Computed values

Ni₃OsIr₂Pt₂ in Pmm2, no. 25 was studied in r2SCAN meta-GGA, where its calculated band gap equals 0.00 eV. Ba₂La₂Rh₇ in P3̄m1, no. 164 was studied in DFT (PBE), where its ΔEf equals -0.36 eV/atom. as-grown Ge:Al (Al concentration 10^20 cm⁻³, growth at 850 °C) was studied in VASP (PBEsol), where its decimal logarithm of the hole number density per cubic centimetre equals 20.00, its acceptor transition level relative to the VBM equals 0.00692 eV and its supersaturation in energy terms equals -0.521 eV. Ruddlesden-Popper SrLa₂Al₂O₇ was studied in r2SCAN meta-GGA, where its net spin moment equals 0.00 μB/atom. Within r²SCAN, against HSE06's band edges, Tl on Pb's site in Pb3Ta4O13 in R3m is found to have a donor depth below Ec of 3.10 eV, an EA − EV of 1.19 eV and an ionisation energy of the defect's deepest level with respect to the closer band edge of 1.19 eV. YRhSn₂ in Cmcm, no. 63 was studied in r2SCAN meta-GGA, where its atomic volume equals 21.7 Å³ per atom. CsCuZnS₂ in I4̄m2, no. 119 was studied in HSE06 hybrid DFT, where its calculated Eg (direct) equals 2.69 eV. Within HSE06 hybrid DFT, rock-salt RbCl is found to have a calculated band gap of 6.35 eV. Experiment gives it a band gap of 8.2 eV (NaCl type). Within r2SCAN meta-GGA, the LuGe₂ (111) surface in Cmcm, no. 63 (alternative slab cut) is found to have a surface energy per unit area of 1.11 J m-2. CeAlSi₂ in P3̄m1, no. 164 was studied in r2SCAN meta-GGA, where its atomic volume equals 20.8 Å³ per atom. PbThV₂O₈ in I4̄, no. 82 was studied in HSE06 hybrid DFT, where its calculated band gap equals 3.53 eV. rock-salt EuO was studied in HSE06 hybrid DFT, where its calculated band gap equals 0.22 eV. In the lab, it shows a band gap of 1.12 eV. Within our DFT code (PBEsol), HfO2: monoclinic HfO2 with 1 Al and 1 N added, and 1 Hf and 2 O removed, in charge state −2, structure 90aa50 is found to have a relative energy (starting structure = 0) of -0.07 eV. Within VASP (PBEsol with hybrid band edges), GaAs:Mg (N_Mg = 10^17.4 cm⁻³, T_growth = 600 °C, anion share = 0.5) is found to have a decimal logarithm of the hole number density per cubic centimetre of 17.36, a decimal logarithm of the compensation charge density in cm⁻³ of 12.82 and a supersaturation in energy terms of -0.174 eV. Within r2SCAN meta-GGA, the ThZr₂W₃Re₃ (0001) surface in P3̄m1, no. 164 is found to have a surface energy per unit area of 1.91 J m-2. Within r²SCAN+rVV10, CsPdBr3 in P21/c is found to have an atomic volume of 33.5 Å³ per atom. Within r²SCAN hyperfine tensors, the negatively charged NV center with a back tin atom in cubic SiC at ¹³C and ²⁹Si abundances of 1.9% and 2.7% is found to have a nuclear-spin quantum memories per color center of 0.574. HfNF in P21/c was studied in DFT (PBEsol), where its ΔEf equals -2.62 eV/atom. Within RPBE, the LaNiIn (100) surface in C2/m, no. 12 (remark: on (100), nearest to In and Ni) is found to have a RPBE energy barrier for dissociative chemisorption of N₂(g) of 0.77 eV, an ETS for N₂ dissociation in RPBE of 0.77 eV and a RPBE energy of N₂ fragments coadsorbed on neighboring sites of -0.26 eV. Zr2P3Te in P4mm was studied in r2SCAN meta-GGA, where its atomic volume equals 19.4 Å³ per atom. B2 HfRu in Pm3̄m, no. 221 was studied in r2SCAN meta-GGA, where its ΔEf equals -0.88 eV/atom. As measured, it has a formation enthalpy of -184 kJ/mol (by calorimetry). Within r2SCAN meta-GGA, Zr₃Mn₃BeAs₂ in P6̄2m, no. 189 is found to have a ΔEf of -0.74 eV/atom. Within our DFT code (PBEsol), Si: silicon with 3 N and 1 Si added, in charge state +1, structure c27690 is found to have a relative energy (starting structure = 0) of -0.87 eV. Within r²SCAN+rVV10, MoSi₂N₄ in P6₃/mmc, no. 194 is found to have a calculated band gap of 1.76 eV. As measured, MoSi2N4 (P-6m2) has a band gap of 1.94 eV (film, 2D layer grown by CVD). Rh₃Ir₂Sn₂P in I4mm, no. 107 was studied in r2SCAN meta-GGA, where its net spin moment equals 0.00 μB/atom. Within r2SCAN meta-GGA, ordered Mg₀.₅Zn₀.₅O in R3̄m, no. 166 is found to have an electronic contribution to the dielectric constant from r2SCAN of 3.69. TlOCl in Pmmn, no. 59 was studied in HSE06+D3, where its atomic volume equals 20.3 Å³ per atom. Within r²SCAN+rVV10, Cu3TaTe4 in P-43m is found to have a mass density of 7.12 g/cm³, a formation energy ΔEcp relative to the most competing phases of -70 meV atom⁻¹ and an atomisation energy per atom of 4.14 eV/atom. GaCl₂ in Pnna, no. 52 was studied in r²SCAN+rVV10, where its electron DOS mass equals 0.94 m_e, its electron effective mass in the lightest direction equals 0.79 m_e, its m*e along the heaviest axis equals 1.29 m_e, its splitting between the lowest and next conduction bands at the conduction band minimum equals 0.33 eV, its hole DOS mass equals 5.09 m_e and its mh* along the lightest direction equals 1.32 m_e. Pb3Br2F4 in I4/mmm was studied in r2SCAN meta-GGA, where its net spin moment equals 0.00 μB/atom. Within r2SCAN meta-GGA, Cu₂Al in Fddd, no. 70 is found to have an atomic volume of 12.4 Å³ per atom. Within r2SCAN meta-GGA, TlSbO₂ in Cc, no. 9 is found to have a ΔEf of -1.09 eV/atom.